Computed values

Zr4P3S [R-3m], P_S⁰, 32-atom cell / DFT-LDA / electronic density of states near the Fermi level (within about 0.4 eV) 0.450 states/eV per atom
Al2Cu2PtIrTi2 [P-4m2], Si_Al, 1 in 8 / HSE06 hybrid DFT / energy of substitution 0.4 eV
Fe3As [Pm-3n], Si_As, 1 in 8 / SCAN+rVV10 / electronic density of states near the Fermi level (within about 0.4 eV) 0.491 states/eV per atom / spin polarization near the Fermi level -51.06 % / highest spin moment of any atom 2.560 Bohr magnetons
Sn2SrCs2Se4 [C2/m] / HSE06 hybrid DFT / mean atomic volume 36 A^3/atom
Y2SiSe [I41/amd], (101) surface, 10.3 Å film / r2SCAN meta-GGA / electronic density of states near the Fermi level (within about 0.2 eV) 0.101 states/eV per atom
Li2CuAsS4 [I-42m], Ni substituting for Li, 1 in 8 / B1WC (remark: doubtful: the run may have ended in a false, metastable or unconverged electronic or spin state) / calculated largest spacing between adjacent energy levels near the Fermi level 0.534 eV / calculated highest occupied to lowest unoccupied eigenvalue gap 0.000 eV / highest spin moment of any atom 0.805 Bohr magnetons
Mg2Zn3S4Se [I-4m2], (100) surface, 5.8 Å film / HSE06 hybrid DFT / surface energy 0.5 J m⁻²
Ni2YSb2, (100)-oriented film, about 9 Å thick (on the ordered crystal's own axes) / HSE06 hybrid DFT / electronic density of states near the Fermi level (within about 0.2 eV) 0.363 states/eV per atom
HfNi2As2 [P-3m1], Co substituting for Ni, 1 in 12 / DFT (PBEsol) / electronic density of states near the Fermi level (within about 0.4 eV) 0.636 states/eV per atom
Ga2Ru2La [I4/mmm] / BEEF-vdW / electronic density of states near the Fermi level (within about 0.4 eV) 0.781 states/eV per atom
NiC2N2Se2 [C2/m] / r²SCAN+rVV10 / heat of formation 0.2 eV atom⁻¹
Pd2TeSe6(0001) surface [P-31m], 14.5 Å film / r2SCAN meta-GGA / work function Φ 5.3 eV
Al2In2N3P [Pm], In_Al⁰ (site 2 of 4), 32-atom cell, from the pure elements / DFT (PBEsol) / formation enthalpy 2.7 eV
Al3Ni2Rh(101) surface [P4/mmm], 13.8 Å film / HISS / work function Φ 4.3 eV
ordered Hf0.5Zr0.5Ta0.25Nb0.75Sn [C2] / r2SCAN meta-GGA / density 9.688 g/cm3 / average distance from each atom to its closest neighbor 2.893 angstrom / unit-cell edge length a 5.731 angstrom / cell length b 15.37 angstrom / c lattice constant 5.736 angstrom / β (conventional cell) 90.19 °
GeBi2Se4 [R3m] / r²SCAN+rVV10 / mean atomic volume 27 A^3/atom
Mg2SeI2 [P-3m1], isolated sheet, 1 layer / HSE06+D3 / ionisation energy 6.8 eV
cesium hydride [P-6m2], V_Cs⁰, 36-atom cell / r2SCAN meta-GGA / mean radial displacement of the defect's first coordination shell (positive outward) 0.238 angstrom / largest displacement of a host atom 0.409 angstrom
MnGeCl4 [C2/m], isolated sheet, 2 layers / MS0 / net magnetic moment μ 0.8 μB/atom
VNb3O8 [C2/m] / HSE06 hybrid DFT / highest spin moment of any atom 2.494 Bohr magnetons
Zr3Sc2N4(10-10) surface [P-3m1], 11.1 Å film / DFT-LDA (remark: doubtful: it includes the strain energy of another functional's geometry) / surface energy 2.9 J m⁻²
Ga9Au2Cu10Mg3Ca6 [P2], far pair / HSE12s (remark: doubtful: it includes the strain energy of another functional's geometry) / pair interaction energy E_int (negative values indicate attraction) -0.450 eV
Cu7Ag [Cmmm], V_Ag⁰, 32-atom cell, Cu-rich / r2SCAN meta-GGA / formation enthalpy 1.4 eV
ZnCoSr2O2Se2 [Cm], V_Se⁰ (next to 3 Co), 32-atom cell / DFT (PBEsol) (remark: doubtful) / total spin magnetic moment of the cell 0.257 Bohr magnetons / highest spin moment of any atom 1.535 Bohr magnetons
LiYS2 [I41/amd], neutral Y-on-Li antisite, 32-atom cell, from the pure elements / r²SCAN+rVV10 (remark: doubtful) / formation enthalpy -0.8 eV
Y2CoAl [P4/mmm], (110) surface, 9.6 Å film / r2SCAN meta-GGA / net magnetic moment μ 0.1 μB/atom
α-TeVO4 [P21/c] / DFT (PBEsol) / mean atomic volume 12 A^3/atom [observed: volume = 13.41 Å³/atom (diffraction)]
CdI2-type silicon disulfide, isolated sheet, 3 layers / r²SCAN+D3(BJ) / ionisation energy 6.7 eV
double perovskite ScCa2SbO6, As_Sb, 1 in 4 / SevenNet-l3i5 (machine-learned potential) / energy of substitution 1.1 eV
AlCuW(0001) surface [P3112], 6.4 Å film / DFT-LDA / electronic density of states near the Fermi level (within about 0.2 eV) 0.692 states/eV per atom
Ga3RhSr [I4mm] / WC / electronic density of states near the Fermi level (within about 0.2 eV) 0.535 states/eV per atom
Sn2PbTe3(010) surface [Immm], 9.5 Å film / HSE06 hybrid DFT / ionisation energy 4.4 eV